DFT results

Compound  Space group  Case  Method  Remark  Result  lab value
CaPrCr₂O₆  Pmn2₁, #31  -  PBE+U  -  V/N 11.6 Å³ per atom  -
Ag₂ZrWO₆  R3̄, #148  -  PBEsol  -  V/N 12.2 Å³ per atom  -
TiSn₂S₆  -  sheet  HSE06  -  calculated minimum direct band gap 1.854 eV  -
ScY₂Al₂N₅  C2/m, #12  -  PBE  -  mean distance d_avg of the 6 nearest atoms from the Y site 2.400 Å  -
ordered Mg₀.₂₅Zn₀.₇₅Te  P6₃mc, #186  at the lattice parameters of Zn₃CdTe₄  PBEsol  -  electron effective mass 0.11 m_0  -
WCrGe₂Si₂  Amm2, #38  -  PBE  -  V/N 13.9 Å³ per atom  -
V₁₃Co₃  P4/mmm, #123  -  MACE-MPA-0 (machine-learned potential)  -  formation energy -0.09 eV per atom  -
Mg₂GaVP₄  I4̄, #82  under biaxial strain of -1% in the (100) plane  PET-OMAD-S (machine-learned potential)  -  V/N 21.7 Å³ per atom  -
ReSeTe  P63mc  -  PBE  doubtful: it includes the strain energy of another functional's geometry  formation energy 0.19 eV per atom  -
SiGe  I-4m2  -  PBEsol  -  V/N 16.6 Å³ per atom  -
ordered Na₀.₅Li₀.₅AlO₂  Pc, #7  under biaxial strain of +2% in the (100) plane  revPBE+D3(BJ)  -  calculated minimum direct band gap 4.325 eV  -
SnPtTe₄  P2/m, #10  uniaxial [010] strain of +1.2%  PBE  -  V/N 29.5 Å³ per atom  -
GeSi4  R3m  +2% biaxial strain in the (10-10) plane  GFN1-xTB (tight binding)  doubtful: the gap is so narrow that the bands may be inverted  direction-averaged hole mass mh (harmonic mean) 0.278 m_0  -
TiSiO4  F-43m  -  r2SCAN  -  calculated Eg 4.47 eV  -
GeS  F-43m  -  vdW-DF-C09  -  formation energy -0.13 eV per atom  GeS (orthorhombic, Pnma): formation enthalpy = -69 kJ/mol
Ti2O3  R-3c  -  PW91  -  V/N 10.5 Å³ per atom  volume = 10.53 Å³/atom (diffraction)